DFT results

According to BEEF-vdW, Al<sub>2</sub>ZnZr (P4/mmm) (compare: mixture) has a formation energy in BEEF-vdW of -0.473 eV per atom, a spread of the formation energy over BEEF-vdW's ensemble of 0.022 eV per atom, a spread of the energy above the mixture of its competing phases of 3 meV per atom and a share of the ensemble in which it lies below the mixture of its competing phases of 100 %.
According to DFT-r2SCAN, BiGdMn<sub>2</sub>O<sub>6</sub> (Pmc2<sub>1</sub>) has a density of 8.03 g/cm³, an energy above competing phases of 51 meV/atom and a cohesive energy of 5.30 eV/atom.
At the optB86b-vdW level, tin dichloride (SnCl<sub>2</sub>) (P31m) shows a computed least direct gap of 2.33 eV. Experiment gives SnCl2 (Pnma) a band gap of 3.9 eV (300 K, diffuse reflectance).
According to r2SCANh, Cl<sub>6</sub>MnTi<sub>2</sub> (P-31m) has a computed least direct gap of 2.01 eV and a density of 2.80 g/cm³.
At the PBEsol against the same mixture level, As<sub>3</sub>CsF<sub>10</sub> (Cm) (compare: mixture) shows an energy in PBEsol above the mixture of its competing phases of 33 meV per atom.
At the DFT-r2SCAN level, Cr<sub>2</sub>Mn<sub>3</sub>O<sub>8</sub> (P-1) shows a largest atomic moment of 3.54 μB, a magnetisation of 0.04 T, a size of the spin polarisation at Fermi level of 33 % and a lead of parallel spins over the best other order of -36.6 meV per magnetic atom.
According to DFT-r2SCAN, As<sub>2</sub>MgMn<sub>2</sub> (Cm) has a density of 4.70 g/cm³, an energy above competing phases of 98 meV/atom and a cohesive energy of 3.25 eV/atom.
At the DFT-r2SCAN level, Be<sub>5</sub>Zr (P6/mmm) shows an energy of formation of -0.26 eV per atom.
At the DFT-PBE level, AuK<sub>2</sub> (I4/mcm) shows a volume of 41.9 Å³ per atom.
According to PBEsol+DMFT at 600 K with a fixed double counting, paramagnetic, KCo2Se2 (I4/mmm) (double counting: fixed, kelvin: 600) has a paramagnet's gap by DMFT of 0.0 eV, a mass enhancement by DMFT of 4.5, an electronic heat capacity coefficient γ by DMFT, per formula unit of 97.5 mJ/(mol K²), a paramagnet's largest lasting local moment along one axis by DMFT of 1.6 μB and a largest instantaneous local moment along one axis by DMFT of 1.92 μB.
At the DFT-r2SCAN level, Cu2GeSe3 (Cc) shows an energy of formation of -0.29 eV per atom. Measurements on Cu2GeSe3 (Cc) find a formation enthalpy of -170 kJ/mol (at 298 K, by electromotive force measurements).
According to DFT-PBE, yttrium molybdate (Y<sub>2</sub>Mo<sub>3</sub>O<sub>12</sub>) (R32) has a computed band gap of 3.82 eV. When Y2Mo3O12 (phase not stated) is measured, the optical gap is 4.1 eV (undoped, sol-gel sample, absorbs water, optical absorption).
At the DFT-r2SCAN level, Ga<sub>2</sub>Ni<sub>2</sub>O<sub>5</sub> (C2/m) shows a net moment of 0.00 μB per atom.
At the DFT-r2SCAN level, Bi<sub>2</sub>Mn<sub>2</sub>Ni (P-4m2) shows an energy of formation of -0.04 eV per atom.
At the r2SCAN, harmonic level, potassium scandium double tungstate (KScW<sub>2</sub>O<sub>8</sub>) (C2/c) shows a lowest optical phonon at Γ (negative if imaginary) by r2SCAN of 56 cm⁻¹, a highest phonon at Γ without the LO shift by r2SCAN of 943 cm⁻¹, a lowest phonon among the waves that double the cell (negative if imaginary) by r2SCAN of 25 cm⁻¹, a most imaginary phonon (negative, or 0 if there is none) by r2SCAN of 0 cm⁻¹, a top of the phonon spectrum by r2SCAN of 949 cm⁻¹ and a mean phonon frequency by r2SCAN of 379 cm⁻¹.
According to r2SCAN+rVV10, Cl<sub>6</sub>Sn<sub>2</sub>Zn (P2/c) has a net moment of 0.00 μB per atom.